In₃GaTe₂Se₂ [Cm] by r2SCAN+D4 -> calculated smallest direct gap 0.531 eV
MgCdCl₂Br₂ [Cm], freestanding sheet, 3 monolayers by r2SCAN+rVV10 -> calculated smallest direct gap 4.120 eV
Sn₂Ge₂SSe₃ [Pm], freestanding sheet, 1 ML by PW91 -> calculated smallest direct gap 1.051 eV
GaS [R3̄m] by PBE+D3(BJ) -> calculated smallest direct gap 1.480 eV; vs lab value: GaS (3-layer polytype, R-3m): band gap = 2.55 eV (film, room-temperature photoluminescence)
tetragonal HfO₂ by HSE06@PBE -> calculated smallest direct gap 6.629 eV; vs lab value: HfO2 (monoclinic, P21/c): smallest direct gap = 5.61 eV (powder, 300 K, diffuse reflectance)
TiSiC₂ (112̄0) [P3m1], 6.5 Å slab by HSEsol -> calculated smallest direct gap 1.648 eV
BaSnS₂, (010) slab, approximately 12 Å thick, with Ca on the outermost Ba sites by HSE06@PBE -> calculated smallest direct gap 2.488 eV
ordered In₀.₅Ga₀.₅S [R3m], freestanding sheet, 2 monolayers by HSE06@PBE -> calculated smallest direct gap 2.250 eV